Simulation summary

Task: estimate the OFR2 result for ZnPbSe2 (space group P63mc) (remark: doubtful: it includes the strain energy of another functional's geometry).
Answer: formation energy per atom -0.52 eV per atom

Q: What does GGA-PBEsol give for CuRhAs (space group F-43m) (remark: without LO-TO splitting)?
A: The highest-frequency Γ mode without LO–TO splitting is 242 1/cm.

Q: What does PET-OMat-S (machine-learned potential) give for Ta3NbTi2N6 (space group R3)?
A: The Voigt–Reuss–Hill shear modulus is 151.1 GPa, the polycrystalline Young's modulus (Hill) is 385.7 GPa, the elastic modulus C11 is 437.3 GPa, the elastic modulus C12 is 154.2 GPa, the elastic modulus C13 is 219.1 GPa and the elastic modulus C33 is 569.5 GPa.

Task: estimate the HSE06 result for ScHgRbF6 (space group P312).
Answer: computed band gap 5.41 eV

Task: estimate the MS0 result for Pb5Si3 (space group Cm) (remark: doubtful: it includes the strain energy of another functional's geometry).
Answer: formation energy per atom 0.46 eV per atom

Q: What does HSE06 give for V2Au (space group C2/m) (-2.4% uniaxial strain along [001], other dimensions held)?
A: The DOS within ~0.2 eV of EF is 0.628 states/eV per atom, the elastic strain energy is 6.259 meV/atom and the uniaxial stress σ (positive in tension) is -6.159 GPa.

Q: What does MVS give for HfAl2MgO6 (space group R3)?
A: The computed Eg (direct) is 6.161 eV.

Task: estimate the r²SCAN result for Cu2Pd3Ge (space group Cmmm) (-2% uniaxial strain along [010]).
Answer: longest Ge–X distance (X = first-shell neighbor) 2.849 angstrom and average transverse strain 0.819 %

Q: What does r²SCAN+rVV10 give for Bi2PbS4 (space group R-3m)?
A: The orientationally averaged effective hole mass (harmonic average) is 0.691 m0.

Q: What does GGA-PBEsol give for SnInNb (space group Cmcm)?
A: The V/N is 20.3 A^3/atom.

Q: What does OFR2 give for PtBaGe3 (space group I4mm)?
A: The computed band gap is 0.00 eV.

Q: What does r²SCAN+rVV10 give for hexagonal nickel nitride (+2.4% biaxial strain in the (10-10) plane)?
A: The computed band gap is 0.00 eV.

Task: estimate the PET-OMat-S+D3(BJ) (machine-learned potential) result for MgCdSeS (space group Pc).
Answer: formation energy per atom -0.92 eV per atom

Task: estimate the HSE06 result for TiNiCuAl (space group P63mc).
Answer: formation energy per atom -0.41 eV per atom

Task: estimate the LDA result for B3 zinc oxide (-2.4% uniaxial strain along [001]).
Answer: elastic strain energy 1.220 meV/atom and uniaxial stress σ (positive in tension) -1.192 GPa

Task: estimate the PET-OMat-S (machine-learned potential) result for AlGaInN3 (space group P63mc).
Answer: formation energy per atom -0.56 eV per atom

Task: estimate the vdW-DF-C09 result for SnAu (space group Pnma) (remark: doubtful: it relaxed to a cell whose proportions differ from the given one's by over 8%).
Answer: V/N 21.7 A^3/atom
In experiments on SnAu (P63/mmc), the volume is 22.35 Å³/atom (diffraction).

Task: estimate the r²SCAN result for CuLaN (space group P4/nmm).
Answer: formation energy per atom -0.81 eV per atom

Q: What does HSE06 give for MoN2 (space group P63/mmc) (+1.6% uniaxial strain along [1-100])?
A: The computed band gap is 1.51 eV.

Q: What does SevenNet-l3i5+D3(BJ) (machine-learned potential) give for OsSrK2O6 (space group Fm-3m)?
A: The aggregate compressional wave velocity VP is 4.958 km s⁻¹, the transverse acoustic velocity vT in polycrystalline form is 2.614 km s⁻¹ and the Debye temperature (elastic) is 345.0 K.

Task: estimate the PBEsol+U result for GaIr3YGd (space group R3m).
Answer: DOS within ~0.2 eV of EF 0.556 states/eV per atom, spin polarization near the Fermi level 2.85 % and maximum local spin moment 6.919 Bohr magnetons

Q: What does GGA-PBEsol give for TaNbMn (space group Imma)?
A: The magnetic moment is 0.21 μB per atom.

Task: estimate the PET-OMat-S (machine-learned potential) result for Ge3Si2C (space group P3m1).
Answer: bulk elastic modulus 82 GPa

Task: estimate the MACE-MPA-0 (machine-learned potential) result for Al3CoNb3Ge2 (space group P-62m).
Answer: bulk elastic modulus 197 GPa

Task: estimate the r²SCAN+rVV10 result for LaCoAl5 (space group P4/mmm) (at 6 GPa).
Answer: V/N 17.2 A^3/atom

Task: estimate the r²SCAN+D3(BJ)-ATM result for GaAl2B2N5 (space group Cm) (+5.4% shear strain between [001] and [010]).
Answer: elastic strain energy 13.63 meV/atom and shear component of the stress tensor 9.203 GPa

Task: estimate the r²SCAN+rVV10 result for lanthanum tantalate (LaTaO4) (space group C2/c).
Answer: formation energy per atom -3.56 eV per atom

Task: estimate the r²SCAN result for WCu2Al (space group P4/mmm).
Answer: DOS within ~0.2 eV of EF 0.238 states/eV per atom and ⟨vF⟩ 7.202 10⁵ m/s

Task: estimate the r²SCAN result for Ni10PtFe (space group C2/m) (-2.4% uniaxial strain along [010], other dimensions held).
Answer: lowest ω_opt(Γ) (< 0 if imaginary) 111.1 1/cm

Task: estimate the vdW-DF-cx result for VNb2C2 (space group R-3m).
Answer: DOS within ~0.2 eV of EF 0.444 states/eV per atom

Q: What does GGA-PBEsol give for rhombohedral perovskite potassium niobate?
A: The formation energy per atom is -2.65 eV per atom.
Experimentally, KNbO3 (orthorhombic perovskite, Amm2) has a formation enthalpy of -1336 kJ/mol (powder, 298 K, oxide melt solution calorimetry with thermochemical cycle).

Q: What does r²SCAN give for MgPb2Sn2Te5 (space group Imm2)?
A: The formation energy per atom is -0.49 eV per atom.